DFT results

Zr$_{6}$Co$_{7}$Sn$_{16}$ (Fm$\bar{3}$m) by GGA-PBE => average volume per atom 19.7 Å^3/atom
Pt$_{3}$Se$_{4}$Te$_{2}$ (P3m1) by PBE+D3(BJ) => lattice constant a 3.875 Å, unit cell dimension c 14.61 Å, calculated density 10.11 g/cm³, ⟨d$_{NN}$⟩ 2.582 Å
pyrochlore Lu$_{2}$Hf$_{2}$O$_{7}$ by GGA-PBEsol => enthalpy of formation -3.51 eV per atom
TiNbCo$_{4}$ (Pmma) by PET-OMat-S (machine-learned potential) => min. optical phonon freq. at Γ (imag. as negative) 25.07 cm-1
InH$_{2}$F (P4/mmm), biaxially strained by -1% in the (001) plane by GGA-PBEsol => average volume per atom 15.0 Å^3/atom
BAlSb$_{2}$ (R3m), biaxially strained by +1% in the (0001) plane by GGA-PBE (remark: doubtful: the average over energy may be far from the value at the Fermi level itself, and can even change the other way) => mean density of states in a window of roughly ±0.2 eV centred on E$_{F}$ 0.039 states/eV per atom
BiSbSeTe2, sheet by LDA => IP 5.34 eV
Rb2PdC2 (P-3m1) by r²SCAN => polycrystalline shear modulus in the Voigt-Reuss-Hill approximation 14.26 GPa, E$_{VRH}$ 37.61 GPa, elastic constant C$_{11}$ 36.80 GPa, elastic constant C$_{12}$ 18.21 GPa, elastic constant C$_{13}$ 10.31 GPa
SbPF$_{10}$ (P$\bar{1}$) by PBE+D3(BJ) => calculated density 3.363 g/cm³, ⟨d$_{NN}$⟩ 1.745 Å, lattice constant a 5.261 Å, unit cell dimension b 5.430 Å, unit cell dimension c 7.180 Å, mean distance d$_{avg}$ of the 6 nearest atoms from the Sb site 1.939 Å
ordered Mg$_{0.25}$Zn$_{0.75}$O (P3m1), -2% uniaxial strain parallel to [0001] by GGA-PBE => calculated min. direct gap 1.177 eV; vs measured: Mg0.25Zn0.75O (alloy, P63mc): band gap 3.83 eV (film, optical absorption)
ordered Ta$_{0.5}$Nb$_{0.5}$VO$_{5}$ (P4) by GGA-PBEsol => min. optical phonon freq. at Γ (imag. as negative) 21.15 cm-1, average high-frequency dielectric constant 5.614, directionally averaged long-wavelength refractive index 2.369
Al6Ga2P7N (Cm), +3% shear strain between [001] and [010] by HSE06@PBE => calculated E$_{gap}$ 1.32 eV
Y$_{2}$CoGa$_{8}$ (P4/mmm), biaxially strained by +2.4% in the (110) plane by MACE-MPA-0 (machine-learned potential) => energy difference ΔE with respect to the unstrained lattice 9.586 meV per atom, mean in-plane stress σ$_{∥}$ (positive = tensile) 3.359 GPa
FePtNi$_{2}$ (P3m1) by RPBE => net magnetic moment μ 1.12 μB/atom
InLi3O2 (Cmce) by GGA-PBEsol => average volume per atom 12.9 Å^3/atom
HfNb3O8 (Cmmm), +0.8% uniaxial strain along [100] by GGA-PBE => mean density of states in a window of roughly ±0.4 eV centred on E$_{F}$ 0.535 states/eV per atom
Cs2Ni2O3F2 (C2/m) by PBE+U => average volume per atom 20.1 Å^3/atom
chalcopyrite CuAlS$_{2}$ by LDA => calculated min. direct gap 1.814 eV; vs measured: band gap 3.5 eV (chalcopyrite)
2H-CuAlO2 (P63/mmc), at 8 GPa by GGA-PBEsol => lattice constant a 2.800 Å, unit cell dimension c 11.21 Å, calculated density 5.346 g/cm³, ⟨d$_{NN}$⟩ 1.848 Å, minimum distance from Al to its nearest neighbors 1.883 Å, longest Al–X distance (X = first-shell neighbor) 1.883 Å; vs measured: CuAlO2 (P63/mmc) at ambient pressure: a = 2.858, c = 11.293 Å (diffraction); CuAlO2 (rhombohedral, R-3m) at ambient pressure: density 5.104 g/cm³ (X-ray)
Zr4Si5P3 (Pm) by LDA => calculated density 5.072 g/cm³, ⟨d$_{NN}$⟩ 2.533 Å, lattice constant a 6.171 Å, unit cell dimension b 3.505 Å, unit cell dimension c 9.059 Å, lattice angle β of the conventional cell 91.66 °
GeCS$_{4}$ (I$\bar{4}$) by GGA-PBEsol => enthalpy of formation 0.07 eV per atom
MnFeCo$_{3}$Pt$_{3}$ (P4mm) by GGA-PBE => average volume per atom 13.2 Å^3/atom
Ti$_{7}$NiSi$_{8}$ (Cm), biaxially strained by -3% in the (001) plane by GGA-PBE => lattice constant a 9.626 Å, unit cell dimension b 7.010 Å, unit cell dimension c 6.827 Å, calculated density 4.458 g/cm³, ⟨d$_{NN}$⟩ 2.416 Å, minimum distance from Si to its nearest neighbors 2.333 Å
MgZnNBr (R3m), at 1 gigapascals by PBE+D3(BJ) => calculated min. direct gap 1.325 eV